Calculated properties

Crystal	Space group	Case	measured	Method	Remark	Average volume per atom [Å³/atom]
β-Sn	I41/amd	-	volume 27.06 Å³/atom (298 K, diffraction)	LAK	-	30.0
Al6Cu2Pt3Rh	I4mm, #107	biaxial ε_∥ = +1%, (001) plane	-	HSE06	-	14.0
CrTa3	P4/mmm, #123	-	-	BLYP	-	17.1
PdAu2Zn2	R-3m	-	-	SevenNet-0 (machine-learned potential)	-	15.9
Ag3Pd	I4/mmm, #139	-	-	PBEsol	-	16.0
AlInO6TiZn	R3, #146	-	-	r²SCAN+D3(BJ)	-	10.4
STeTl	Cmcm, #63	under 4.5 GPa pressure	-	PBEsol	-	24.1
B5N3AsP	Amm2	-	-	r2SCAN	-	10.4
SrInAlTeSe3	Aem2	-	-	PBEsol	-	29.3
ordered Cd0.2Zn0.8Se0.4Te0.6	R3m, #160	+1% uniaxial strain parallel to [1-100]	-	r²SCAN+D4	-	27.2
Ba2CuGe6Ni	Amm2, #38	under 8 GPa pressure	-	r²SCAN+SOC	-	18.9
RuSiY2	P4/mmm, #123	-	-	PBEsol	-	20.0
F6NiZr	R-3, #148	-	-	HISS	-	16.0
AgAlHg2O4	I-42m, #121	-	-	PET-OMat-S (machine-learned potential)	-	15.7
CdS2SeZn2	C222, #21	-	-	PET-MAD-S 1.6 (machine-learned potential)	-	20.2
MoPt2Zn	P4/mmm, #123	-	-	r2SCAN	-	14.7
Cd3Mg3Se2Te4	P3m1, #156	biaxial ε_∥ = -1%, (0001) plane	-	LDA	-	30.6
LaCuAl2Ga	Fmm2	-	-	PBEsol	-	18.9
CuNbZn	Cmcm, #63	-	-	HSE06	-	14.6
Al5P2Sb3	R3m	-	-	PBEsol	-	25.5
Ga5N2P2Sb	R3m, #160	-	-	HSE06	-	18.0
KScSeTe	R3m	-	-	MACE-MPA-0 (machine-learned potential)	-	29.9
ordered AlP0.5As0.5	R3m, #160	biaxial ε_∥ = +2.25%, (0001) plane	-	GFN1-xTB (tight binding)	-	22.1
AuO4Sb	I-4, #82	-	-	PBEsol	-	15.2
lithium metatitanate	Cmmm, #65	-	Li2TiO3 (C2/c): volume 8.86 Å³/atom (diffraction)	WC	-	9.3
OSbTaY	P4/nmm, #129	-	-	SevenNet-l3i5 (machine-learned potential)	-	19.9
carbon	R-3m, #166	+1.2% uniaxial strain parallel to [0001]	unstrained C (Fd-3m): volume 5.67 Å³/atom (303 K, diffraction)	rVV10	-	9.2
barium monoaluminate	P6322, #182	+1.5% uniaxial strain parallel to [0001]	unstrained BaAl2O4 (P6322): volume 14.88 Å³/atom (diffraction)	HSE06	-	15.0
Au2BaGaZn	I-4m2, #119	-	-	PBEsol	-	22.3
Cd5S5SnTe	P3m1, #156	-	-	PBEsol	-	21.8
CuPt2Zr	I4/mmm, #139	-	-	EAM (force field)	doubtful: it relaxed to a cell whose proportions differ from the given one's by over 8%	15.8
La2O2PbSn	P4mm, #99	-	-	HSE06	-	23.8